Compound  Space group  System  Theory  Remark  Result  experiment
Cu₂CdSnS₃Se  Cm, no. 8  -  HSE12s  doubtful  calculated width of the largest electronic gap close to EF 1.337 eV  -
MgZn₂O₃  C222₁, no. 20  Al(Mg) center, 1 in 8  PBEsol  -  calculated width of the largest electronic gap close to EF 1.401 eV; calculated occupied-unoccupied gap 0.000 eV  MgZn2O3 (alloy, P63mc): band gap 3.99 eV (film, optical transmission)